First-principles data

With rVV10, we obtain for a sheet of Cu2SO4 (Fddd) (1 layer) a CBM depth below vacuum of 3.63 eV.
Calculations on Co1 Fe2 (Cmmm, No. 65) with LDA yield an a of 3.914 Å, a lattice parameter b of 11.76 Å, a unit-cell parameter c of 2.766 Å, a calculated density of 8.901 g/cm³, a nearest-neighbor distance averaged over all atoms of 2.396 Å and a shortest interatomic distance d_min of 2.396 Å.
With MS2, we obtain for a 2D sheet of Nb1 Se6 Y1 a density of states within about 0.4 eV of the Fermi energy of 0.276 states/eV per atom.
With r2SCAN, we obtain for the Cd(Ga) defect in Al1 As1 Ga1 Sb1 (Pmm2, No. 25) (1 in 8) an a of 4.184 Å, a lattice parameter b of 4.204 Å, a unit-cell parameter c of 5.953 Å, an average distance from the impurity site to the 4 nearest atoms of 2.694 Å and an atomic volume change ΔΩ/Ω_0 of 0.997 %.
With PBEsol, we obtain for the (010) surface plane of Ge1 Si1 Sn1 (Cm, No. 8) (8.4 Å film, hydrogen-capped) a valence band maximum below the vacuum level of 4.59 eV.
Calculations on Ag1 Ti1 (P4/nmm, No. 129) with LDA yield an atomic volume of 16.0 Å^3/atom. In the lab, Ag1 Ti1 (P4/mmm) shows a volume of 17.17 Å³/atom (diffraction).
With r2SCAN, we obtain for the (101) surface of Sc2BiO4Br (P4/mmm) (7.2 Å film) a valence band maximum below the vacuum level of 5.58 eV.
Calculations on the (001) surface plane of alpha-cristobalite silica (P4_12_12, No. 92) (8.8 Å film) with vdW-DF-cx yield a valence band maximum below the vacuum level of 8.20 eV. Experiment gives SiO2 (amorphous) an ionisation energy of 9.4 eV.